First-principles data

Q: What does CHGNet 0.3.0 (machine-learned potential) give for cubic Ag in Fm-3m?
A: The volume is 18 Å3/atom.
Experimentally, Ag (Fm-3m) has a volume of 17.05 Å³/atom (293 K, diffraction).

Task: estimate the DFT-PBE result for cubic In2O (indium oxide) in Pn-3m.
Answer: volume 22 Å3/atom

Q: What does DFT-PBEsol give for tetragonal V5B2Si in I4/mcm (-1% equibiaxial strain in (001))?
A: The volume is 11 Å3/atom.
Experimentally, unstrained V5B2Si (I4/mcm) has a volume of 11.38 Å³/atom (diffraction).

Q: What does PET-OMat-S (machine-learned potential) give for monoclinic LiFeS2 (lithium iron sulfide) in C2/m (+1.5% equibiaxial strain in (001))?
A: The volume is 14 Å3/atom.

Task: estimate the DFT (LDA) result for Si5C in P3m1.
Answer: volume 16 Å3/atom

Q: What does CHGNet 0.3.0 (machine-learned potential) give for thortveitite-type In2Si2O7 (-1% equibiaxial strain in (001))?
A: The volume is 12 Å3/atom.
Experiment gives unstrained In2Si2O7 (C2/m) a volume of 11.89 Å³/atom (300 K, diffraction).

Q: What does PET-MAD-S 1.6 (machine-learned potential) give for rhombohedral Cu3NbSe3S in R3m (+2% equibiaxial strain in (11-20))?
A: The volume is 23 Å3/atom.

Q: What does DFT-PBEsol give for monoclinic ThCN in C2/m?
A: The volume is 16 Å3/atom.

Q: What does DFT-PBE give for FeNiO2 in C2/m (-1% biaxial strain in the (100) plane)?
A: The volume is 10 Å3/atom.

Task: estimate the DFT-PBEsol result for Zr2AgCuSi4 in P-4m2.
Answer: volume 16 Å3/atom

Task: estimate the rev-vdW-DF2 result for Ge2SbGaSe5 in P3m1.
Answer: volume 24 Å3/atom

Q: What does rev-vdW-DF2 give for W4S3Se4Te in Cm (+1.6% uniaxial strain along [010])?
A: The volume is 21 Å3/atom.